Simulation summary

compound, space group, lab value, theory, average volume per atom [A^3/atom]
BrHSeSr, C2/m, -, optB86b-vdW, 29.1
TiTc2, I4/mmm, -, r2SCAN, 14.6
Br2OOs, Immm, -, optB86b-vdW, 20.9
CeFeSi2, P21/m, -, r2SCAN, 17.1
monoclinic rubidium dihydrogen phosphate, P21/m, volume = 13.58 Å³/atom (diffraction), r2SCAN+rVV10, 12.6
HfInS2, P63/mmc, -, r2SCAN, 23.7
AsNaSnTe, Pca21, -, r2SCAN, 32.6
Al2PdTc, Fm-3m, -, PBE, 14.1
Ba2Bi3KO9, P-3m1, -, r2SCAN, 16.0
BeOOsRu, P3m1, -, r2SCAN, 10.4
YbIn3, Pm-3m, volume = 24.51 Å³/atom (diffraction), r2SCAN, 24.4
CaGaLi, Pnma, -, r2SCAN, 22.0
H2LaSi2Y, Amm2, -, r2SCAN, 16.6
Be4NiTi, F-43m, -, r2SCAN, 9.6
Sb2Se2Te, R-3m, Sb2Se2Te (R3m): volume = 28.79 Å³/atom (diffraction), r2SCAN+D4, 29.2
HCN, Imm2, -, r2SCAN+D3, 12.8
AgGa5Li2Mg2, P42/m, -, r2SCAN, 16.9
ordered Sr0.5Ca0.5TiO3, Cmcm, -, r2SCAN+rVV10, 11.5
CaO13Si3Tb4, P63, -, r2SCAN, 12.3
RbSbBrF3, P-1, volume = 22.29 Å³/atom (diffraction), r2SCAN, 22.5
AgRbTe, P4/nmm, -, r2SCAN+rVV10, 32.1
LaScSe3, Cmcm, -, r2SCAN+D4, 25.1
CaMnP2Zn, P2/m, -, r2SCAN, 19.2
RbGeBr3, R3m, RbGeBr3 (Pna21): volume = 34.80 Å³/atom (diffraction), r2SCAN+rVV10, 33.7